Calculated properties

| Compound | Space group | Case | Theory | Remark | Result | experimental value |
|---|---|---|---|---|---|---|
| 4H polytype of SiC containing 10^20.7 Al dopant atoms/cm³ after 2000 °C growth in a 10^−1 bar hydrogen ambient with anion share 0.5 followed by annealing at 1200 °C | - | - | VASP (PBEsol with hybrid band edges) | hydrogen from H2 or its compound with the anion, whichever gives it the lower chemical potential; in holes, at the solubility limit | log10 doping limit (cm⁻³) 17.29 | - |
| CaScSn | I4/mmm | (001) surface | GGA-PBE | - | E<sub>vac</sub> − E<sub>F</sub> 2.92 eV | - |
| Pb<sub>2</sub>Ti<sub>7</sub>SnO<sub>20</sub> | Cmm2 | - | r²SCAN+rVV10 | - | net magnetic moment μ 0.00 μB per atom | - |
| H\|Si2Ge1Si1\|NC at +1% strain with 24.5×10¹² holes per cm² | - | - | Quantum ESPRESSO (PBE, charged gate) | - | energy-gap Stark shift -103 meV | - |
| LaTeCl | P4/nmm | - | r²SCAN | - | net magnetic moment μ 0.00 μB per atom | - |
| β-SiC | - | - | r²SCAN+rVV10 | - | volume 10.3 Å3/atom | volume = 10.35 Å³/atom (diffraction) |
| Th<sub>2</sub>Ga | I4/mcm | (101)-oriented surface | GGA-PBE | - | surface energy 1.21 J/m^2 | - |
| Ca<sub>2</sub>NdMg<sub>4</sub>Ge<sub>4</sub> | C2/m | - | r²SCAN | - | calculated density 4.10 g/cc; energy relative to competing phases 32 meV atom⁻¹; total density of states (TDOS) at E<sub>F</sub> 0.07 per eV per atom | - |
| CsTaNbS4 | Pmm2 | - | r²SCAN | - | net magnetic moment μ 0.00 μB per atom | - |
| F–Si–O–Si(CH2)(O)–NH2 dimers at +0.1% strain | - | - | GGA-PBE | - | steric and strain contribution to the energy 1.18 eV per dimer; ionization energy 4.23 eV | - |
| CsLuO2 | P21/m | (001) surface | DD-RSH-CAM, with the vacuum from r²SCAN+rVV10 | - | E<sub>vac</sub> − E<sub>VBM</sub> (DD-RSH-CAM) 2.99 eV; electron affinity χ calculated with DD-RSH-CAM -1.64 eV | - |
| Cs3Sc2I9 | P63/mmc | - | r²SCAN+rVV10 | - | formation energy -1.63 eV atom⁻¹ | - |
| YCo<sub>3</sub> | R-3m | - | GGA-PBE | - | calculated density 7.58 g/cc; energy relative to competing phases -4 meV atom⁻¹; E<sub>coh</sub> per atom 4.98 eV atom⁻¹; total density of states (TDOS) at E<sub>F</sub> 1.33 per eV per atom | - |
| V2ZnGaN | P3m1 | (0001) surface | r²SCAN | - | surface energy 1.11 J/m^2 | - |
| YAsO3 | P-1 | - | r²SCAN+rVV10 | - | volume 14.8 Å3/atom | - |
| Cs<sub>2</sub>Pd<sub>3</sub>Bi | R-3m | - | r²SCAN | - | volume 26.2 Å3/atom | - |
| RhZnGa | Pnma | - | r²SCAN | - | volume 13.9 Å3/atom | - |
| CaZrTe | I4/mmm | no spin | r²SCAN+rVV10 | - | calculated band gap E<sub>g</sub> 0.00 eV | - |
| Ba<sub>2</sub>FeCrO<sub>8</sub> | P2<sub>1</sub>/m | - | r²SCAN+U | - | formation energy -2.11 eV atom⁻¹ | - |
| cubic perovskite BaMoO<sub>3</sub> | - | (110)-oriented surface | r²SCAN | - | surface energy 1.52 J/m^2 | - |
| TiN: the TiN(001) surface with 1 O and 2 H added, and 1 Ti removed, structure fee52c | - | - | Our DFT code (PBEsol) | - | energy difference ΔE with respect to the starting configuration -0.66 eV | - |
| RbRh<sub>2</sub>As<sub>2</sub> | I4/mmm | (001)-oriented surface | r²SCAN+rVV10 | - | surface energy 0.49 J/m^2 | - |
| La2Bi | I4/mmm | - | GGA-PBE | - | formation energy -0.75 eV atom⁻¹ | - |
| Mg<sub>3</sub>Pt<sub>3</sub>Bi<sub>2</sub>Sb | P3m1 | - | r²SCAN | - | net magnetic moment μ 0.00 μB per atom | - |